Calculations on Mg₃Ni₃As₄ (magnesium nickel arsenide) in P4̄3m with MACE-MPA-0 (machine-learned potential) yield an isotropic shear modulus μ (Hill approximation) of 21.37 GPa, a Hill Young's modulus EH of 59.03 GPa, a C11 of 107.8 GPa, a C12 of 70.57 GPa and a C44 of 23.45 GPa.

With r2SCAN, we obtain for InAl2P3 in Pmm2 (+1% uniaxial strain along [010]) an elastic strain energy of 0.842 meV per atom and a uniaxial stress (+ tensile, − compressive) of 1.215 GPa.

With PBE+D3(BJ), we obtain for Zn₃SeTe₂ in P3m1 a min. optical phonon freq. at Γ (imag. as negative) of 36.06 cm⁻¹.

Calculations on ZnSiO₃ in Ibam (biaxial ε∥ = +1%, (100) plane) with MACE-MPA-0 (machine-learned potential) yield an elastic strain energy of 1.374 meV per atom and a mean in-plane normal stress in the tension-positive convention of 1.539 GPa.

Calculations on tetragonal SrHfO3 in I4/mcm with PBEsol yield a volume per atom of 13.5 Å3/atom.

With PBEsol, we obtain for cotunnite (PbCl₂) in Pnma (remark: without LO-TO splitting) a highest-frequency Γ mode without LO–TO splitting of 220 cm⁻¹.

Calculations on Ti₃VO₈ (titanium vanadium oxide) in Cmmm (input structure: orthorhombic Cmmm, polymorph 1) with HSE06 yield a max. atomic spin moment ms of 0.790 μ_B.

Calculations on PbMnI₄ (lead manganese iodide) in R3̄m (biaxial ε∥ = -0.5%, (0001) plane) with PET-OMat-S+D3(BJ) (machine-learned potential) yield a volume per atom of 36.1 Å3/atom.

With GLLB-SC, we obtain for α-GaPO4 in P3121 a calculated smallest valence-to-conduction band gap at the same k-point of 7.753 eV. As measured, it has a band gap of 7.1 eV.

With PBEsol, we obtain for Pd3PtGe2Si2 in Pm (+0.5% uniaxial strain along [100]) an a-axis length of 5.703 Å, a unit-cell parameter b of 3.529 Å, a c of 6.092 Å, a volumetric mass density of 9.693 g/cm3, a mean nearest-neighbour distance of 2.458 Å and a d_min(Ge–first shell) of 2.481 Å.

With optB86b-vdW, we obtain for PbGe₅C₂ in P3m1 (remark: doubtful: it includes the strain energy of another functional's geometry) an E_form of 0.41 eV atom⁻¹.

With PBE+D3(BJ), we obtain for AuBiAsBr in R3m an a-axis length of 4.333 Å, a c of 19.94 Å, a volumetric mass density of 8.617 g/cm3, a mean nearest-neighbour distance of 2.812 Å, a d_min(Bi–first shell) of 2.936 Å and a maximum distance from Bi to its first-shell neighbors of 3.272 Å.

With PBE+D3(BJ), we obtain for AgPO₂ in P4mm a volumetric mass density of 5.804 g/cm3, a mean nearest-neighbour distance of 1.947 Å, an a-axis length of 3.247 Å, a c of 4.635 Å and an average P-site bond length (4 nearest neighbors) of 1.755 Å.

Calculations on Mg₃MnTe₄ (magnesium manganese telluride) in P4̄m2 (biaxial ε∥ = +1.5%, (001) plane) with PBE yield a net magnetic moment μ of 0.00 μB/atom.

Calculations on Mo₃WS₄Se₄ in P3m1 (applied [112̄0]–[11̄00] shear of +1.8%) with PBE+D3(BJ) (remark: doubtful: the gap is so narrow that the bands may be inverted) yield a hole effective mass (harmonic mean over directions) of 1.182 m0.

Calculations on InAlP2 in P-4m2 with GW (G0W0@PBE) yield a calculated band-gap energy of 2.19 eV. In experiments on Al0.5In0.5P (alloy, F-43m), the smallest direct gap is 2.61 eV (film, 6e+17 carriers per cm³, p-type cladding layer in laser structure, photoreflectance).

Calculations on CuBiH4 in Cmmm (at 1 GPa) with r²SCAN+D3(BJ)-ATM yield a DOS within ~0.2 eV of EF of 0.179 states/eV per atom.

With revPBE, we obtain for AuCu3-type Pd₃Sc a DOS within ~0.2 eV of EF of 0.635 states/eV per atom and an average vF of 3.700 10⁵ m/s.

With PET-OMAD-S (machine-learned potential), we obtain for Sn₄C₃Ge in P4̄m2 an isotropic shear modulus μ (Hill approximation) of 48.45 GPa, a Hill Young's modulus EH of 125.0 GPa, a C11 of 161.5 GPa, a C12 of 57.49 GPa, a C13 of 77.80 GPa and a C33 of 145.3 GPa.

Calculations on A-type Lu2O3 in P-3m1 with r2SCAN yield a calculated smallest valence-to-conduction band gap at the same k-point of 4.521 eV. Experimentally, Lu2O3 (Ia-3) has a band gap of 5.5 eV.

Calculations on Fe₂PtCo intermetallic in Pmmm with EAM (force field) yield a compression modulus of 170 GPa.

Calculations on SiO₂ in P1 (biaxial ε∥ = +1%, (001) plane) with LDA yield a hole effective mass (harmonic mean over directions) of 4.583 m0.

With PBEsol, we obtain for GaAlO₃ (gallium aluminum oxide) in Cm (biaxial ε∥ = -0.75%, (001) plane) an a-axis length of 11.97 Å, a unit-cell parameter b of 2.959 Å, a c of 5.746 Å, a volumetric mass density of 4.861 g/cm3, a mean nearest-neighbour distance of 1.823 Å and a d_min(O–first shell) of 1.777 Å.

With SevenNet-0 (machine-learned potential), we obtain for La3Os4Fe4B6 in Fmm2 a volume per atom of 13.3 Å3/atom.

With LDA, we obtain for MgGeO₂ in P4mm an E_form of -1.75 eV atom⁻¹.

With r2SCAN, we obtain for Zr3Ti2Si3 in P63/mcm a volume per atom of 17.5 Å3/atom.

Calculations on La₂RuAlO₆ (lanthanum ruthenium aluminum oxide) in P4/mmm with PBE yield a density of states at the Fermi level of 0.291 states/eV per atom, a spin polarization near the Fermi level of -35.26 % and a max. atomic spin moment ms of 0.431 μ_B.

With r2SCAN, we obtain for TaLaN₂O in Fmmm (ε_[010] = +1%, uniaxial) an a-axis length of 7.900 Å, a unit-cell parameter b of 8.112 Å, a c of 8.252 Å, a volumetric mass density of 9.139 g/cm3, a mean nearest-neighbour distance of 2.149 Å and a d_min(Ta–first shell) of 2.035 Å.

With PBEsol, we obtain for ZrTiN₂ (zirconium titanium nitride) in R3̄m an E_form of -1.92 eV atom⁻¹.

With rigid-ion Morse (force field), we obtain for NiO in R-3m (+2.4% uniaxial strain along [0001]) a volume per atom of 9.3 Å3/atom. As measured, unstrained NiO (Fm-3m) has a volume of 9.08 Å³/atom (diffraction).

With r2SCAN, we obtain for Ti₂AgCu₃ intermetallic in P3m1 a DOS within ~0.2 eV of EF of 0.827 states/eV per atom.

With LDA, we obtain for HfW₂TiO₈ (hafnium tungsten titanium oxide) in Cmm2 (+1.5% biaxial (001) strain at constant perpendicular cell length) a DOS within ~0.4 eV of EF of 0.451 states/eV per atom.